Computed values

We ran PBEsol on a substitutional Pd impurity at the Rh site (Pd_Rh) in EuRhAl₄Si₂ (P4/mmm) (sublattice concentration 1/4) and found that its density of electronic states g(E) within roughly 0.4 eV on either side of the Fermi level is 0.519 states/eV per atom, its spin polarization around the Fermi energy is 50.10 %, its total spin moment ms of the cell is 27.44 μB and its maximum site-projected spin moment is 6.744 μB.
When Hf₄ZrC₂N₃(110) surface (C2/m) (film thickness 9.1 Å) is calculated with optB88-vdW (remark: doubtful: it includes the strain energy of another functional's geometry), the surface formation energy is 3.49 J m⁻².
When WFeIr2 (I4/mmm) is calculated with PET-OMat-S (machine-learned potential), the elastic constant C44 is 192.7 GPa, the Hill-averaged Poisson ratio is 0.219, the isotropic aggregate VP is 4.682 km s⁻¹, the transverse sound velocity vt of the polycrystalline aggregate is 2.808 km s⁻¹ and the elastic Debye temperature θD is 383.2 K.
We ran HISS on LaNiAgSi₂ (P4/nmm) and found that its density of electronic states g(E) within roughly 0.4 eV on either side of the Fermi level is 0.264 states/eV per atom.
We ran r2SCAN+SOC on Ag substituting for Au (5-fold site) in Ba2Au3CuAs4 (C222) (1 in 9) (remark: doubtful: it includes the strain energy of another functional's geometry) and found that its ΔE_sub is 0.37 eV.
We ran r2SCAN on LaS2 (Immm) and found that its atomic volume is 26.6 A^3/atom. As measured, LaS2 (Pnma) has a volume of 22.93 Å³/atom (diffraction).
When a neutral N antisite on the C site (N_C) in PbC₂N₂S₂ (C2/c) (28-atom simulation cell) is calculated with HSE06, the computed largest gap near EF is 1.781 eV, the computed electronic gap between occupied and empty levels is 1.781 eV, the total spin moment ms of the cell is 1 μB and the maximum site-projected spin moment is 0.729 μB.
We ran HSEsol on InGaSSe(100) surface (Pmn2₁) (film thickness 11.7 Å) and found that its computed energy gap is 1.98 eV.
When BaAgP(11-20) surface (P6₃/mmc) (film thickness 4.4 Å) is calculated with PBEsol, the electron affinity χ is 2.40 eV.
When a neutral Co vacancy (V_Co) (next to 7 Fe and 1 Ge) in Fe₅Co₆Ge (Immm) (24-atom simulation cell) is calculated with r2SCAN, the density of electronic states g(E) within roughly 0.4 eV on either side of the Fermi level is 0.302 states/eV per atom, the spin polarization around the Fermi energy is -3.21 %, the total spin moment ms of the cell is 48.52 μB and the maximum site-projected spin moment is 3.186 μB.
When VIrAl₂(110) surface (Fm-3m) (film thickness 4.3 Å) is calculated with LDA, the density of electronic states g(E) within roughly 0.2 eV on either side of the Fermi level is 0.930 states/eV per atom, the maximum site-projected spin moment is 0.000 μB and the spin polarization around the Fermi energy is 12.39 %.
When the (110) surface of Li2O (Fm-3m) (14.6 Å film) is calculated with SCAN, the ionization potential is 5.21 eV.
When a substitutional Zr impurity at the Ti site (Zr_Ti) in TiNi₂ZnAl₄ (I4/mmm) (sublattice concentration 1/4) is calculated with optB88-vdW, the density of electronic states g(E) within roughly 0.4 eV on either side of the Fermi level is 0.422 states/eV per atom.
We ran r2SCAN on Ag₂SiSe₃(100) surface (Cmc2₁) (film thickness 18.0 Å) and found that its surface formation energy is 0.12 J m⁻².
When ScPd₅Ag₂(100) surface (I4/mmm) (film thickness 8.0 Å) is calculated with HSE06 (remark: doubtful: it includes the strain energy of another functional's geometry), the surface formation energy is 1.37 J m⁻².
We ran PBEsol on a neutral La vacancy (V_La) in La₃Y₃ScSe₈ (R-3m) (30-atom simulation cell) and found that its density of electronic states g(E) within roughly 0.4 eV on either side of the Fermi level is 0.420 states/eV per atom.
We ran r2SCAN+rVV10 on a neutral Sr vacancy (site 1 of 2) in Sr3Fe2GaO9 (P-3m1) (45-atom cell) and found that its density of electronic states g(E) within roughly 0.4 eV on either side of the Fermi level is 0.223 states/eV per atom, its spin polarization around the Fermi energy is -6.56 %, its total spin moment ms of the cell is 19.78 μB and its maximum site-projected spin moment is 2.712 μB.
When a substitutional Y impurity at the Sc site (Y_Sc) in ScRh₃B₄ (P6₃/m) (sublattice concentration 1/4) is calculated with vdW-DF2, the density of electronic states g(E) within roughly 0.4 eV on either side of the Fermi level is 0.193 states/eV per atom.
When Sc9Al3O2 (P-3m1) is calculated with HSE06, the density of electronic states g(E) within roughly 0.4 eV on either side of the Fermi level is 0.734 states/eV per atom.
We ran HSE12s on InSnBi(11-20) surface (P3m1) (film thickness 6.8 Å) (remark: doubtful) and found that its density of electronic states g(E) within roughly 0.2 eV on either side of the Fermi level is 0.274 states/eV per atom.
We ran r2SCAN on a neutral Mo antisite on the Ge site (Mo_Ge) (next to 4 Ge, 3 Mo and 1 Ta) in TaMo₃Ge₇Si (Pm) (24-atom simulation cell) and found that its density of electronic states g(E) within roughly 0.4 eV on either side of the Fermi level is 0.252 states/eV per atom.
When Ta₃W₃Mo₂ (Amm2) is calculated with HSE06, the density of electronic states g(E) within roughly 0.4 eV on either side of the Fermi level is 0.524 states/eV per atom.
When a neutral Au vacancy (V_Au) in BaAuCu (P-6m2) (24-atom simulation cell, with respect to the elemental phases) is calculated with r2SCAN, the ΔEf is 1.75 eV.
When Ni₄ZnO₅ (C2/m) is calculated with PBEsol (remark: not the ground state; doubtful), the spin polarization around the Fermi energy is -2.36 %.